Computed values

| compound | symmetry | case | method | remark | result | measured |
|---|---|---|---|---|---|---|
| delta-NbN | - | - | revPBE+D3 | - | formation energy -1.07 eV/atom | NbN (phase not stated): formation enthalpy -59 kcal/mol (298 K) |
| gamma-CsPbI3 | - | on the r2SCAN+rVV10 structure | G0W0 from PBE | - | calculated direct gap Eg^dir 2.83 eV | - |
| chalcopyrite ZnSiAs2 | - | - | PBEsol | - | average volume per atom 21.3 Å³/atom | - |
| orthorhombic NaSc(SeO3)2 | Pnma | - | r2SCAN+rVV10 | - | average volume per atom 14.0 Å³/atom | volume 14.24 Å³/atom (298 K, diffraction) |
| ZnTe | F-43m | - | PBE+D3 | - | highest Γ-point phonon frequency including LO-TO splitting 205 cm⁻¹; zone-center LO phonon frequency 205 cm⁻¹ | zone-centre LO phonon 210 cm⁻¹ (zincblende, 298 K) |
| alunite (KAl3(SO4)2(OH)6) | - | - | r2SCAN | - | bulk modulus K 65 GPa | - |
| CaSi2B2O8 | Pnma | - | PBE | - | calculated energy gap 5.68 eV | - |
| scheelite SrWO4 | - | - | vdW-DF2 | - | calculated direct gap Eg^dir 4.23 eV | - |
| chalcopyrite CuGaS2 | I-42d | - | PBE | - | C33 106 GPa; C44 49.6 GPa; C66 50.1 GPa | - |
| pyrite-type RuS2 | - | - | PET-OMat (a learned potential that was trained on PBE), at its own relaxed structure and not DFT's | - | formation energy -0.54 eV/atom | formation enthalpy -49.2 kcal/mol (298 K) |
| Y3Fe5O12 | Ia-3d | - | PBEsol | - | spin magnetic moment of Fe 3.43 Bohr magnetons | ordered moment 3.75 μB (garnet, for Fe, octahedral (a) site, polarized neutron diffraction) |
| sursassite Mn2Al3Si3O11(OH)3 | - | - | revTPSS | - | spin magnetic moment of Mn 4.18 Bohr magnetons | - |
| UB4 | P4/mbm | - | r2SCAN+rVV10 | - | formation energy -0.55 eV/atom | formation enthalpy -58.7 kcal/mol (298 K) |
| alpha-MnMoO4 | - | - | PBE0 | - | formation energy -2.04 eV/atom | formation enthalpy -1191.6 kJ/mol (monoclinic, 298 K) |
| monoclinic AlVTe2O8 | P2_1/c | on the r2SCAN+rVV10 structure | r2SCAN0 | - | calculated energy gap 4.90 eV | band gap 2.9 eV (UV-vis diffuse reflectance) |
| A15 V3Sn | Pm-3n | - | BLYP | - | lattice parameter a 5.024 Å | a = 4.97 Å (diffraction) |
| α-Al2O3 | - | on the r2SCAN structure | QSGW with the vertex | - | calculated direct gap Eg^dir 10.28 eV | band gap 8.8 eV (α, direct) |
| fluorite CdF2 | Fm-3m | - | r2SCANh | of the electrons alone, at long wavelengths | refractive index 1.59; birefringence Δn 0.000 | refractive index 1.56 (C1 (fluorite), at 589 nm) |
| C14 TaFe2 | - | - | rev-vdW-DF2 | - | formation energy -0.24 eV/atom | formation enthalpy -13.8 kcal/mol (298 K) |
| h-YInO3 | - | - | revPBE+D3 | - | ε(0) 13.7 | static permittivity 10 (295 K, impedance spectroscopy) |
| beta-Ga2O3 | - | - | r2SCANh | of the electrons alone, at long wavelengths | refractive index 1.90; birefringence Δn 0.0342 | refractive index 1.92 (at 589 nm) |
| CdCl2-type NiCl2 | R-3m | - | r2SCAN+rVV10 | - | lattice parameter a 3.449 Å; lattice parameter c 17.140 Å | a = 3.483, c = 17.4 Å (diffraction) |
| hexagonal La2O3 | P-3m1 | - | BLYP | - | formation energy -3.55 eV/atom | formation enthalpy -1793 kJ/mol, or -3.717 eV/atom (A-type (hexagonal), 298.15 K, combustion calorimetry) |
| tetragonal spinel ZnMn2O4 | - | - | HSE06 | - | spin magnetic moment of Mn 3.30 Bohr magnetons | - |
| rock-salt RbF | Fm-3m | - | r2SCAN+D3 | - | ε∞ 2.05 | electronic permittivity 1.93 |
| triclinic NaYbP2S6 | P-1 | - | vdW-DF3-opt2 | - | formation energy -0.85 eV/atom | - |
| antifluorite Mg2Sn | Fm-3m | - | MS2 | - | calculated energy gap 0.00 eV | band gap 0.33 eV (antifluorite, 0 K) |
| tetragonal Na3WO4Cl | P4/nmm | on the r2SCAN structure | B3LYP | - | calculated energy gap 6.57 eV | - |
| EuO | Fm-3m | - | PET-OMat, Reuss's bound at 300 K, on a structure that the potential relaxed and DFT didn't | - | bulk modulus K 91 GPa | bulk modulus 110 GPa (298 K) |
| orthorhombic perovskite SmScO3 | - | - | r2SCAN+D3 | - | bulk modulus K 181 GPa | - |
| CaTa4O11 | P6322 | - | revPBE | - | formation energy -2.79 eV/atom | - |
| spinel Na2WO4 | - | - | LDA | - | calculated direct gap Eg^dir 5.11 eV | - |